With r2SCAN, we obtain for the (010) monoclinic NbBi$_{2}$NaO$_{6}$ surface (P2$_{1}$/c, No. 14) (9.1 Å thick) a calculated minimum direct energy gap of 2.766 eV.
Calculations on the (001) orthorhombic Y$_{2}$Te$_{3}$ surface (Fddd, No. 70) (6.4 Å thick) with HSE06 yield a calculated minimum direct energy gap of 1.852 eV.
In the lab, bulk Cu2GeSe3 (Imm2) shows a band gap of 0.8 eV (thermal gap). Calculations on the (110) surface of Cu2GeSe3 (Cmc21) (11.7 Å film) with PBEsol yield a calculated minimum direct energy gap of 0.405 eV.
Calculations on the (100) orthorhombic Cd$_{5}$S$_{2}$Se$_{3}$ surface (Imm2, No. 44) (8.5 Å thick) with PBEsol yield a calculated minimum direct energy gap of 1.456 eV.
With HSE12, we obtain for BaMgY2O5 (Immm) a calculated minimum direct energy gap of 4.954 eV.
Experimentally, bulk V2Sr2O7 (P-1) has a band gap of 2.97 eV (powder, UV-visible absorption edge). With HISS+SOC, we obtain for the (110) monoclinic V$_{2}$Sr$_{2}$O$_{7}$ surface (C2/m, No. 12) (5.9 Å thick) a calculated minimum direct energy gap of 5.761 eV.
Calculations on the (010) monoclinic AuYSrSe$_{3}$ surface (P2$_{1}$/m, No. 11) (10.2 Å thick) with HSE12 yield a calculated minimum direct energy gap of 2.440 eV.
Calculations on the (010) monoclinic Ba$_{2}$CN$_{2}$Br$_{2}$ surface (C2/m, No. 12) (9.2 Å thick) with PBEsol yield a calculated minimum direct energy gap of 3.151 eV.